Computed values

With HSE06+D3, we obtain for In2TeSe in P63mc a theoretical minimum vertical band gap of 0.948 eV and an orientationally averaged effective hole mass (harmonic average) of 0.250 m_e.
With GAM, we obtain for ST12 Ge a volume per atom of 23.1 Å³ per atom. In the lab, Ge (P43212) shows a volume of 20.45 Å³/atom (diffraction).
With DFT-HSE06, we obtain for the (100) surface of Pd3Se2 in Cmcm (5.4 Å film) (remark: doubtful) a N(E) within ~0.2 eV of EF of 0.284 states/eV per atom.
Calculations on CuAsO₄ (1 1 0) in No. 109 (film 4.5 angstroms in thickness) with v2-sregTM yield a theoretical energy gap of 0.90 eV.